Simulation summary

r2SCAN-L gives FeV [P4/nmm, no. 129] (remark: doubtful) a volume of 12.3 Å^3/atom. When FeV (Pm-3m) is measured, the volume is 12.32 Å³/atom (diffraction).

MACE-MPA-0 (machine-learned potential) gives Au3TaTe4 [P-42m, no. 111] (remark: doubtful: it relaxed to a cell whose proportions differ from the given one's by over 8%) a volume of 31.2 Å^3/atom.

r2SCAN gives ZrCo5NiGe6 [Cmm2] (-2% biaxial strain in the (010) plane) a net spin moment of 0.06 Bohr magnetons per atom.

r2SCAN predicts that CrMo5Ta6 [Immm, no. 71] has an electronic DOS in a window of about ±0.4 eV centered on the Fermi energy of 0.809 states/eV per atom.